First-principles data

We ran revTPSS on ScP (P63/mmc) and found that its V/N is 19.2 Å³/atom. Experiment gives ScP (Fm-3m) a volume of 18.74 Å³/atom (diffraction).
We ran SevenNet-l3i5+D3(BJ) (machine-learned potential) on KCdCO₃H (P-6m2, hexagonal) and found that its G_Hill is 15.10 GPa, its VRH-averaged elastic modulus E is 41.52 GPa, its c11 is 80.65 GPa, its c12 is 61.01 GPa, its c13 is 28.38 GPa and its c33 is 102.8 GPa.
When rhombohedral potassium niobium oxide ((11-20) in-plane biaxial strain of -1.5%) is calculated with r²SCAN+D3(BJ), the strain-induced change in total energy is 4.986 meV/atom and the average in-plane normal stress (+ tensile, − compressive) is -4.340 GPa.
When In₃Ga₂N₅ (C2/m, monoclinic) is calculated with PET-OMAD-S (machine-learned potential), the lowest optical-branch frequency at the BZ center (negative for an imaginary mode) is -139.8 cm⁻¹.
When LiNiO2 (C2/c) is calculated with AM05, the net magnetic moment μ is 0.25 μB/atom.
When Hf₂Ge (I4/mcm, tetragonal) (+0.5% [001] uniaxial strain) is calculated with r2SCAN meta-GGA, the V/N is 19.3 Å³/atom.
When IrCoNi₄Al₆ (I4mm, tetragonal) is calculated with DFT (PBEsol), the lowest optical-branch frequency at the BZ center (negative for an imaginary mode) is 120.0 cm⁻¹.
When vanadium monoselenide (P6₃/mmc, hexagonal) ((0001) in-plane biaxial strain of -2%) is calculated with TASK (remark: not the ground state), the net magnetic moment μ is 1.50 μB/atom.
We ran HSE06 hybrid DFT on CuAlSnSe₄ (I-4, tetragonal) and found that its computed minimum direct band gap is 1.799 eV and its optical transition energy (median) is 5.843 eV.
We ran DFT (PBEsol) on a sheet of MgI2 and found that its ionization potential is 6.39 eV.
We ran MACE-MPA-0 (machine-learned potential) on Sr2LuAsO6 (C2/m) and found that its lowest optical-branch frequency at the BZ center (negative for an imaginary mode) is 31.35 cm⁻¹.
When InAt (Fm-3m, cubic) is calculated with DFT (PBEsol), the bulk modulus K is 18 GPa.
When CrRh₆Au (P4/mmm, tetragonal) is calculated with WC, the density of states within about 0.2 eV of the Fermi energy is 1.044 states/eV per atom, the spin polarisation near the Fermi level is 11.88 % and the maximum site-projected spin moment is 0.716 μ_B.
When orthorhombic NGO ((001) in-plane biaxial strain of +2%) is calculated with DFT (PBEsol), the longest Nd bond length in the first coordination shell is 2.707 Å and the strain perpendicular to the (001) plane is -1.873 %.
We ran CAM-B3LYP on SiIBr₂ (C2/m, monoclinic) (lattice fixed to that of GeIBr₂) and found that its computed minimum direct band gap is 7.558 eV.
When CdHg₅Te₆ (P3m1, trigonal) is calculated with WC, the computed E_gap is 0.00 eV.